Calculated properties

According to r2SCAN meta-GGA, Ga2AlAsSb2 in Imm2 has a theoretical E_gap of 0.57 eV.

At the r2SCAN meta-GGA level, Cs3AuI2 in I4/mmm shows a hole eff. mass (directional harmonic avg.) of 1.387 m₀.

At the MS-PBEl level, chalcopyrite CuBSe2 in I-42d (-3% uniaxial strain along [110]) shows a strain energy of 7.877 meV atom⁻¹ and an axial stress under uniaxial loading (tensile positive) of -4.707 GPa.

At the DFT (PBEsol) level, Rb2K2Sr3CaP4 in Fmm2 shows a lowest ω_opt(Γ) (< 0 if imaginary) of 28.77 cm⁻¹.

According to r2SCAN+D3(BJ)-ATM, Li2YSbTe2Se2 in P2/m has an average ε∞ of 9.495 and a directionally averaged long-wavelength refractive index of 3.081.

According to DFT (PBEsol), Li3Ba2SrP3 in R32 has a speed of sound (longitudinal, polycrystalline) of 4.580 km/s, a polycrystalline shear wave velocity of 2.686 km/s and a θD from elastic constants of 309.2 K.

According to PET-OMat-S (machine-learned potential), PbNb2GaSb2 in P-4m2 has a lowest ω_opt(Γ) (< 0 if imaginary) of 72.32 cm⁻¹.

According to r2SCAN meta-GGA, Mo2GaC MAX phase (under biaxial strain of +1% in the (0001) plane) has a volume per atom of 13.3 Å³/atom.

At the DFT (PBEsol) level, FeNiPd7 in Fmm2 shows a volume per atom of 13.9 Å³/atom.

At the r2SCAN+D3(BJ) level, BaIn2O4 in Fd-3m shows an average electron effective mass of 0.31 m₀.

According to SevenNet-0 (machine-learned potential), K2ZnO2 in I4/mmm has a lowest ω_opt(Γ) (< 0 if imaginary) of 78.48 cm⁻¹.

At the MACE-MPA-0 (machine-learned potential) level, HfRu2Si2 in I4/mmm shows a compression modulus of 201 GPa.

At the r2SCAN meta-GGA level, MgHg4Se3Te2 in R3m (at the lattice parameters of MgCd4Se3Te2) shows a mean nearest-neighbour (NN) spacing of 2.689 angstrom and a Hg-site bond length averaged over the 4 nearest neighbours of 2.732 angstrom.

At the DFT (PBEsol) level, InGa4P2As3 in R3m shows an average electron effective mass of 0.04 m₀.

According to MS2, NiIn2 in Fm-3m (on the lattice of AuIn2) has a magnetization M of 0.00 μB per atom.

At the DFT-LDA level, Ca2AuP in Fm-3m (remark: doubtful: the gap is so narrow that the bands may be inverted) shows an average electron effective mass of 0.12 m₀.

At the DFT (PBEsol) level, Sr2Pb4Sb3As in Cm shows a ΔEf of -0.44 eV per atom.

At the PBEsol+D3(BJ) level, MgZnTe2 in P-4m2 shows a volume per atom of 29.4 Å³/atom.

At the r2SCAN meta-GGA level, Cd2HfZn3 in P4/mmm shows a volume per atom of 17.6 Å³/atom.

According to HSE06 hybrid DFT, InGaNAs in Pmc2_1 has a theoretical E_gap of 0.40 eV.

At the TASK level, TaNbO2I4 in Cm shows an average electron effective mass of 0.88 m₀.

According to r2SCAN meta-GGA, CsZn4P2As in P4/mmm has a ΔEf of -0.40 eV per atom.

At the r2SCAN+SOC level, NaCoO2 (sodium cobalt oxide) in P4/nmm (remark: not the ground state) shows a largest single-site spin moment (m_max) of 2.969 μ_B and a magnitude of the largest atomic orbital magnetic moment of 0.073 μ_B.

According to HSE06 hybrid DFT, In2Al2N3As in Pmm2 has a lowest ω_opt(Γ) (< 0 if imaginary) of 69.52 cm⁻¹.

At the DFT (PBEsol) level, Rb2TeO3 (rubidium tellurite) in P321 (under biaxial strain of +0.75% in the (0001) plane) shows a volume per atom of 22.9 Å³/atom. In experiments on unstrained Rb2TeO3 (C2/m), the volume is 22.73 Å³/atom (diffraction).

At the MVS level, Ge3Si2C in I-4m2 (under biaxial strain of -0.5% in the (001) plane) shows a theoretical E_gap of 0.00 eV.

At the HSE06 hybrid DFT level, LiNi2Au9 in P-3m1 shows a lowest ω_opt(Γ) (< 0 if imaginary) of 40.27 cm⁻¹.

At the HSE06+BSE level, CsKBrI in R3m (+2% uniaxial strain along [0001]) shows a refractive index at λ = 589 nm from the Bethe–Salpeter equation of 1.884.

At the r2SCAN meta-GGA level, CsRbSF6 in P3m1 shows a ρ of 3.901 g/cm³, a mean nearest-neighbour (NN) spacing of 2.101 angstrom, a lattice parameter a of 6.247 angstrom, a unit-cell parameter c of 4.591 angstrom and a S-site bond length averaged over the 6 nearest neighbours of 1.863 angstrom.

According to DFT (PBEsol), NiAs-type PtSn in P6_3/mmc (under biaxial strain of -0.75% in the (0001) plane) (remark: without LO-TO splitting) has a maximum zone-center phonon frequency (no LO-TO splitting) of 189 cm⁻¹.

According to DFT (PBEsol), K2NiF4-type C2S (uniaxial strain ε = +0.8% along [110]) (remark: without LO-TO splitting) has a maximum zone-center phonon frequency (no LO-TO splitting) of 726 cm⁻¹.

According to DFT (PBEsol), In3BAsSb3 in R3m has a ΔEf of 0.20 eV per atom.